1. La4Ti3O12 (R-3): HSE06 hybrid DFT V/N 12.2 Å³ per atom; vs observed: volume = 12.33 Å³/atom (diffraction)
2. NaLaTiO4 (P4/nmm): evGW0 theoretical E_gap 5.32 eV
3. La2(CN2)3 (C2/m), nonmagnetic calculation: r²SCAN+rVV10 E_form -0.95 eV per atom; vs observed: La2(CN2)3 (phase not stated): formation enthalpy = -229 kcal/mol (298 K)
4. TiOsGe (Ima2): r2SCAN meta-GGA elongation of the equilibrium morphology 1.01, equilibrium crystal shape (ECS) flatness 1.11, percentage area of the main crystallographic form in the equilibrium habit 38.3 %, weighted surface energy γ̄ (Wulff shape) 2.00 J m-2, 5 nm particle formation energy -0.338 eV per atom, sphericity of the Wulff shape 0.94
5. GaMoO3 (C2/c): r²SCAN+U crystallographic density Dx 5.46 g/cm³, E_compound − E_competing phases 92 meV per atom
6. Ti36CS36 (P-6m2), nonmagnetic calculation: r2SCAN meta-GGA crystallographic density Dx 4.43 g/cm³, atomisation energy per atom 5.37 eV per atom, N(EF) 0.712 per eV per atom
7. ZrAu (211) surface (P4/mmm): r2SCAN meta-GGA E_surf 1.52 J m-2
8. ordered Hg0.25Cd0.75Se (P-43m): HSE06 hybrid DFT theoretical min. direct gap 1.03 eV, theoretical band gap in the presence of spin-orbit coupling 0.90 eV, crystallographic density Dx 6.09 g/cm³, E_compound − E_competing phases 2 meV per atom
9. Ba4In6O13 (100) surface (Iba2): r2SCAN meta-GGA E_vac − E_VBM 5.51 eV
10. Ni3Cu7 (C2/m): r2SCAN meta-GGA E_ads of OH (r2SCAN) -0.42 eV, chlorine adsorption energy calculated with the r²SCAN functional -1.52 eV, atomic chlorine adsorption energy minus OH adsorption energy from the r²SCAN meta-GGA -1.098 eV
11. SrLa8Ir4 (C2/m): r2SCAN meta-GGA G 13 GPa, Young's modulus 33 GPa
12. MgCdSn2P4 (I-4): r2SCAN meta-GGA crystallographic density Dx 4.10 g/cm³, E_compound − E_competing phases -1 meV per atom, atomisation energy per atom 3.15 eV per atom
13. Tl4Au6Se5 (P-62c): HSE06 hybrid DFT theoretical E_gap 1.64 eV
14. La3Rh2B2N3 (I4/mmm): r2SCAN meta-GGA net spin moment 0.00 μ_B/atom
15. Y31WAg32 (Im-3m): r2SCAN meta-GGA (remark: the magnetic order is undecided) maximum local moment m_max 2.03 μB, saturation magnetization 0.02 T, modulus of the electron spin polarization P(EF) 1 %, energy change from FM to the most stable non-FM ordering 2 meV per magnetic atom
16. breithauptite (nickel antimonide), (20-21) face, nonmagnetic calculation: r2SCAN meta-GGA E_surf 0.89 J m-2